{"compound": "gahnite (zinc aluminate)", "method": "vdW-DF-cx", "unit-cell parameter a [Å]": 8.111, "observed": "a = 8.085 Å (gahnite, spinel, 299 K, X-ray diffraction)"}
{"compound": "AsK3Se11Ta2", "space_group": "Cc, monoclinic", "system": "at the r2SCAN+rVV10 geometry", "method": "G0W0@HSE06", "calculated E_g^dir [eV]": 2.62}
{"compound": "Ag2WO4", "space_group": "Pnn2", "method": "r²SCAN0", "E_f [eV atom⁻¹]": -1.39, "observed": "Ag2WO4 (phase not stated): formation enthalpy = -221.2 kcal/mol, or -1.37 eV/atom (298 K)"}
{"compound": "Nd2Ti2O7 (neodymium dititanate)", "space_group": "P2_1, monoclinic", "method": "HSE06 hybrid DFT", "remark": "of the electrons alone, at long wavelengths", "optical index n": 2.16, "double refraction": 0.0878}
{"compound": "monoclinic gallium sesquiselenide", "system": "at the r²SCAN equilibrium geometry", "method": "r²SCAN0", "calculated energy gap [eV]": 3.03, "observed": "band gap = 2.04 eV (β, 77 K, indirect, electroabsorption)"}
{"compound": "A15 IrTi3", "space_group": "Pm-3n, cubic", "method": "vdW-DF-cx", "E_f [eV atom⁻¹]": -0.58}
{"compound": "A15 Nb3Pb", "method": "HSE06 hybrid DFT", "E_f [eV atom⁻¹]": -0.01, "observed": "formation enthalpy = -41.6 kJ/mol (high-temperature direct synthesis calorimetry)"}
{"compound": "vacancy-ordered double perovskite dicesium tin hexaiodide", "method": "PBE+D3", "unit-cell parameter a [Å]": 11.638, "observed": "a = 11.628 Å (293 K, diffraction)"}
{"compound": "tellurobismuthite (dibismuth tritelluride)", "method": "r²SCAN+rVV10", "remark": "the highest of several in any direction", "longitudinal optical phonon frequency at the Γ point [1/cm]": 144}
{"compound": "L12 FePd3", "space_group": "Pm-3m, cubic", "method": "HSEsol", "magnetic moment per atom [Bohr magnetons per atom]": 1.17, "observed": "saturation moment per atom = 1.1 μB (Cu3Au type, atomically ordered, low temperature)"}
{"compound": "BaMn2Sb2 (barium manganese antimonide)", "space_group": "I4/mmm, tetragonal", "method": "B3LYP", "spin moment per Mn atom [μB]": 4.33, "observed": "ordered moment = 3.83 μB (tetragonal ThCr2Si2-type, single crystal, for Mn, 6 K, single-crystal neutron diffraction)"}
{"compound": "ferberite (ferrous tungstate)", "space_group": "P2/c, monoclinic", "method": "HSE06 hybrid DFT", "spin moment per Fe atom [μB]": 3.43, "observed": "ordered moment = 4.75 μB (for Fe, at 30 K, by neutron diffraction, on a powder)"}
{"compound": "Lu5Si3 (lutetium silicide)", "space_group": "P6_3/mcm, hexagonal", "method": "GGA-PBE", "E_f [eV atom⁻¹]": -0.69}
{"compound": "covellite copper(II) sulphide", "space_group": "P6_3/mmc, hexagonal", "method": "revPBE+D3", "volume [A^3/atom]": 16.2, "observed": "volume = 17.01 Å³/atom (diffraction)"}
{"compound": "AlBr3 (aluminium tribromide)", "space_group": "P2_1/c, monoclinic", "method": "revPBE", "remark": "it relaxed far from the starting structure", "volume [A^3/atom]": 67.9, "observed": "volume = 33.86 Å³/atom (diffraction)"}
{"compound": "FeAl2O4", "space_group": "Fd-3m", "method": "revPBE+D3", "remark": "D3 may have made this false; in its own antiferromagnetic order", "magnetic moment per atom [Bohr magnetons per atom]": 0.00}
{"compound": "ferroelectric LiNbO3", "space_group": "R3c", "method": "rev-vdW-DF2", "shear modulus of a randomly oriented polycrystal [GPa]": 65.5, "Young's modulus of a randomly oriented polycrystal [GPa]": 165, "orientation-averaged Poisson's ratio": 0.259, "elastic tensor component C11 [GPa]": 200, "elastic tensor component C12 [GPa]": 62.1, "elastic tensor component C13 [GPa]": 68.3, "observed": "shear modulus = 68 GPa, Young's modulus = 170 GPa, Poisson's ratio = 0.261 (trigonal, single crystal, 298 K, Hill average of single-crystal constants, adiabatic, ultrasonic pulse), C11 = 203 GPa (trigonal, 298 K), C12 = 53 GPa (single crystal), C13 = 75 GPa (single crystal)"}
{"compound": "BiCdClO2", "space_group": "P2_1/m, monoclinic", "method": "PBE0", "unit-cell parameter a [Å]": 6.222, "cell length b [Å]": 4.168, "length of lattice vector c [Å]": 7.585, "∠(a, c) [deg]": 98.40, "observed": "a = 7.588, b = 4.14, c = 6.059 Å (293 K, powder X-ray diffraction, on the paper's own axes)"}
{"compound": "inverse Heusler CoFe2Ga", "method": "r2SCAN meta-GGA", "unit-cell parameter a [Å]": 5.726}
{"compound": "intermetallic Rh2VSn", "space_group": "I4/mmm, tetragonal", "method": "vdW-DF2", "spin moment per V atom [μB]": 1.31}
{"compound": "chalcopyrite LiGaTe2", "space_group": "I-42d", "system": "on the r2SCAN+rVV10 structure", "method": "G0W0@r²SCAN, plus r²SCAN's shift by spin-orbit coupling", "calculated E_g^dir [eV]": 2.81, "observed": "band gap = 2.41 eV (chalcopyrite, single crystal, 298 K)"}
{"compound": "Na2Be4(B2O5)(BO3)2", "space_group": "P1", "method": "DFT-LDA", "volume [A^3/atom]": 9.2}
{"compound": "rhombohedral praseodymium orthoaluminate", "method": "revPBE", "low-frequency dielectric constant": 28.8, "observed": "static permittivity = 23 (perovskite, ceramic, at microwave frequency)"}
{"compound": "Ti2GaN (titanium gallium nitride)", "space_group": "P6_3/mmc, hexagonal", "method": "PBE+D3", "E_f [eV atom⁻¹]": -1.29}
{"compound": "inverse spinel magnesium ferrite", "space_group": "Imma, orthorhombic", "method": "r2SCAN meta-GGA", "unit-cell parameter a [Å]": 5.894, "cell length b [Å]": 5.929, "length of lattice vector c [Å]": 8.342}
{"compound": "KF", "space_group": "Fm-3m", "method": "vdW-DF-cx", "remark": "without LO-TO splitting", "highest Γ-point phonon frequency [1/cm]": 180, "observed": "highest zone-centre phonon = 185.8 cm⁻¹"}
{"compound": "zinc blende copper monochloride", "space_group": "F-43m, cubic", "method": "GGA-PBE", "volume [A^3/atom]": 20.0, "observed": "volume = 19.90 Å³/atom (diffraction)"}
{"compound": "orthorhombic LaScO3", "space_group": "Pnma", "method": "r²SCAN0", "calculated E_g^dir [eV]": 7.03, "observed": "band gap = 6.0 eV (onset of optical conductivity)"}
{"compound": "vacancy-ordered double perovskite Cs2SnBr6", "space_group": "Fm-3m", "method": "r²SCANh", "unit-cell parameter a [Å]": 10.974, "observed": "a = 10.77 Å (powder, diffraction)"}
{"compound": "zinc blende copper monoiodide", "system": "at the r2SCAN+rVV10 geometry", "method": "HSE06, changed by as much as spin-orbit coupling changes the semilocal one", "calculated energy gap [eV]": 2.57, "observed": "band gap = 2.95 eV"}
{"compound": "foordite tin niobate", "method": "r2SCAN meta-GGA", "unit-cell parameter a [Å]": 17.167, "cell length b [Å]": 4.890, "length of lattice vector c [Å]": 5.583, "observed": "SnNb2O6 (C2/c): a = 17.12 Å (film, 20 nm, X-ray diffraction, on the paper's own axes)"}
{"compound": "Ga2GeS6Sn", "space_group": "Fdd2, orthorhombic", "system": "at the r2SCAN+rVV10 geometry", "method": "DD-RSH-CAM with spin-orbit coupling", "calculated energy gap [eV]": 2.63}